First-principles data

mercury chromium selenide (I4_1/amd), Ag dopant on a Hg site (Ag_Hg), 1/4 substitution | r2SCAN | lattice parameter along the a axis 7.630 Å | c-axis lattice parameter 10.79 Å | doped-site bond distance d_avg, averaged over the 4 nearest neighbours 2.587 Å | change in average atomic volume -0.994 %
Al3InN2P2 (P3m1) | PBEsol | lattice parameter along the a axis 3.503 Å | c-axis lattice parameter 12.05 Å | density 3.704 g/cc | mean nearest-neighbour (NN) spacing 2.103 Å | minimum atomic pair distance r_min 1.900 Å
TiVPt6 (P4/mmm), Fe substituting for V, 1 in 4 | r2SCAN | lattice parameter along the a axis 3.910 Å | c-axis lattice parameter 7.817 Å | doped-site bond distance d_avg, averaged over the 12 nearest neighbours 2.771 Å | change in average atomic volume -0.154 %
InTi4N2Se (Amm2) | r2SCAN | lattice parameter along the a axis 12.60 Å | unit cell dimension b 3.182 Å | c-axis lattice parameter 5.511 Å | density 6.212 g/cc | mean nearest-neighbour (NN) spacing 2.281 Å | average distance d_avg from Se to the 6 nearest atoms 2.602 Å
Cd3ZnSe3Te (Pm) | HSE06 | lattice parameter along the a axis 7.093 Å | unit cell dimension b 4.348 Å | c-axis lattice parameter 7.515 Å
Mn2InBiO6 (R3), As dopant on a Bi site (As_Bi), 1/4 substitution | r2SCAN | lattice parameter along the a axis 5.392 Å | c-axis lattice parameter 13.95 Å | doped-site bond distance d_avg, averaged over the 6 nearest neighbours 2.213 Å | change in average atomic volume -0.344 %
Sn2Pd4CaSr (P-6m2), Na dopant on a Ca site (Na_Ca), 1/4 substitution | r2SCAN | lattice parameter along the a axis 4.585 Å | c-axis lattice parameter 9.754 Å | doped-site bond distance d_avg, averaged over the 14 nearest neighbours 3.253 Å | change in average atomic volume -0.633 %
Sn2InBr5 (Fmmm), Zn dopant on an In site (Zn_In), 1/4 substitution | r2SCAN | lattice parameter along the a axis 11.77 Å | unit cell dimension b 11.80 Å | c-axis lattice parameter 14.51 Å
GeSi3 (P3m1) | PBEsol | lattice parameter along the a axis 3.872 Å | c-axis lattice parameter 12.79 Å
PtIn2 (Fm-3m), Sb substituting for Pt, 1 in 8 | r2SCAN | lattice parameter along the a axis 6.490 Å | doped-site bond distance d_avg, averaged over the 8 nearest neighbours 3.042 Å | change in average atomic volume 3.724 %
NbTaY2O8 (Cm), Mo dopant on a Ta site (Mo_Ta), 1/4 substitution | HSE06 | lattice parameter along the a axis 13.42 Å | unit cell dimension b 3.967 Å | c-axis lattice parameter 7.105 Å | doped-site bond distance d_avg, averaged over the 6 nearest neighbours 1.994 Å | change in average atomic volume -0.224 %
Cu2LiKBr4 (I222), Zn dopant on a Li site (Zn_Li), 1/4 substitution | r2SCAN | lattice parameter along the a axis 6.889 Å | unit cell dimension b 7.866 Å | c-axis lattice parameter 8.337 Å | doped-site bond distance d_avg, averaged over the 4 nearest neighbours 2.728 Å | change in average atomic volume 1.412 %
CrCs2F6 (Fm-3m) | r2SCAN | lattice parameter along the a axis 8.943 Å | density 4.009 g/cc; vs experimental value: a = 9.022 Å (diffraction)
Al3Pt4Y2Ge (P-4m2) | r2SCAN | lattice parameter along the a axis 4.162 Å | c-axis lattice parameter 10.49 Å
Nb5Te4 (I4/m), Mo dopant on a Nb site (Mo_Nb) (12-fold site), 1/15 substitution | r2SCAN (remark: doubtful: the cells may differ in a second way, such as a distortion that only some of them made, so their differences needn't come from the stated change) | lattice parameter along the a axis 10.18 Å | c-axis lattice parameter 4.157 Å | doped-site bond distance d_avg, averaged over the 12 nearest neighbours 2.868 Å | change in average atomic volume 7.697 %
La2Ni2GeSi (P4mm), Zn substituting for Si, 1 in 4 | r2SCAN | lattice parameter along the a axis 4.225 Å | c-axis lattice parameter 6.964 Å | doped-site bond distance d_avg, averaged over the 4 nearest neighbours 2.535 Å | change in average atomic volume 0.851 %